DFT results

LDA run on GaPO4 (I-4, #82) finished: calculated smallest direct gap = 4.900 eV [measured: GaPO4 (P3121): band gap 7.1 eV]
r2SCAN+D3(BJ) run on AlAgGeSeS3 (P1, #1) finished: mean electronic relative permittivity = 5.947, long-wavelength refractive index (mean over directions) = 2.439
SevenNet-l3i5 (machine-learned potential) run on PdAu4Sn (C2/m), +2.25% biaxial strain in the (010) plane, other dimensions held (remark: without LO-TO splitting) finished: top optical phonon = 107 cm⁻¹
SevenNet-0 (machine-learned potential) run on ZnAgPO4 (I-4, #82), under biaxial strain of +1.6% in the (001) plane, other dimensions fixed finished: energy relative to the unstrained cell = 3.493 meV/atom, mean in-plane stress, positive in tension = 2.280 GPa
DSH run on HgKNaTe (F-43m, #216) finished: calculated band gap = 1.99 eV
HSE06 run on InMn (P6/mmm, #191), uniaxial strain ∥ [11-20]: +1% finished: density of states within about 0.2 eV of the Fermi level = 0.443 states/eV per atom, spin polarisation near the Fermi level = -25.91 %, largest spin moment on one atom = 4.274 μB, energy relative to the unstrained cell = 0.548 meV/atom, uniaxial stress, positive in tension = 0.740 GPa
GGA-PBEsol run on InNaCs2H6 (Fm-3m, #225), at p = 4.5 GPa finished: calculated smallest direct gap = 1.965 eV
r²SCAN run on K4ZnSb2 (R-3m), +2% biaxial strain in the (10-10) plane, other dimensions held finished: mean distance to the nearest neighbour = 3.145 Å, shortest distance from Zn to its first shell of neighbours = 2.488 Å, longest distance from Zn to its first shell of neighbours = 2.488 Å
GGA-PBEsol run on CuInYMg (F-43m, #216) (remark: without LO-TO splitting) finished: top optical phonon = 213 cm⁻¹
GGA-PBEsol run on ordered Mo0.5W0.5O3 (P-1, #2) finished: density = 5.793 g/cm³, mean distance to the nearest neighbour = 1.777 Å, lattice constant a = 5.231 Å, lattice constant b = 5.298 Å, lattice constant c = 7.774 Å, mean distance from W to its 6 nearest neighbours = 1.932 Å
r²SCAN run on SrGe2S3 (P-3m1, #164) finished: lowest optical phonon at the zone centre (negative if imaginary) = -102.7 cm⁻¹
MACE-MPA-0 (machine-learned potential) run on Al5Ir4Ta (P4/mmm, #123) (remark: without LO-TO splitting) finished: top optical phonon = 390 cm⁻¹
r²SCAN run on V3C2N (Immm, #71) finished: lattice constant a = 2.920 Å, lattice constant b = 4.120 Å, lattice constant c = 8.790 Å, density = 5.994 g/cm³, mean distance to the nearest neighbour = 2.040 Å, shortest distance from C to its first shell of neighbours = 2.029 Å
LDA run on IBrCl2 (P-1, #2) (remark: doubtful) finished: hole mass (harmonic mean over directions) = 2.386 m_e
r²SCAN run on AlNaSe2 (C2/c, #15), under biaxial strain of -0.8% in the (001) plane finished: energy relative to the unstrained cell = 0.317 meV/atom, mean in-plane stress, positive in tension = -0.254 GPa
r²SCAN run on Tl2Zn (I4/mcm, #140), constrained to the ZnIn2 lattice finished: lowest optical phonon at the zone centre (negative if imaginary) = 35.89 cm⁻¹
LDA run on NaK2Sb (F-43m, #216) finished: calculated band gap = 0.91 eV
rev-vdW-DF2 run on Cu2GaBTe4 (I-4), +1% uniaxial strain along [100], other dimensions held finished: energy relative to the unstrained cell = 0.544 meV/atom, uniaxial stress, positive in tension = 0.793 GPa
r²SCAN run on Au2CaBaP2 (P-3m1, #164), constrained to the BaCaAg2P2 lattice finished: calculated band gap = 0.00 eV
r²SCAN run on Na2Fe2OTe2 (I4/mmm) finished: volume = 20.1 Å³ per atom
LDA (VWN) run on C49 HfSi2 (Cmcm, #63) finished: calculated band gap = 0.00 eV [measured: band gap 0 eV (metallic, no gap)]
WC run on PbAg2Cl4 (C2/m, #12) (remark: doubtful) finished: hole mass (harmonic mean over directions) = 1.349 m_e
r²SCAN run on Ti2ZrS5Se (Cm, #8) (remark: doubtful: it includes the strain energy of another functional's geometry) finished: energy of formation = -1.56 eV per atom
BLYP run on Ga2Al2AsBi3 (P3m1) finished: volume = 33.3 Å³ per atom
HISS run on Sr2EuAl (P4mm) (remark: without LO-TO splitting) finished: top optical phonon = 179 cm⁻¹
vdW-DF3-opt2 run on CuAg2SiS4 (I-4, #82) finished: volume = 20.0 Å³ per atom
HSE06 run on famatinite In0.25Ga0.75As, at p = 3 GPa finished: volume = 23.3 Å³ per atom
HSE06 run on Ga6AgBa (P4/mmm, #123) finished: volume = 21.4 Å³ per atom
LDA run on Co6MoNb (P4/mmm, #123) (remark: doubtful: it includes the strain energy of another functional's geometry) finished: energy of formation = -0.10 eV per atom
r²SCAN run on GaTi6C (R-3, #148) finished: density of states within about 0.2 eV of the Fermi level = 0.877 states/eV per atom
GGA-PBEsol run on PbLaO (P4/nmm, #129) finished: volume = 23.5 Å³ per atom
r2SCAN+D3(BJ) run on HfPtSe3Te (P3m1), -0.75% biaxial strain in the (0001) plane finished: lowest optical phonon at the zone centre (negative if imaginary) = 21.16 cm⁻¹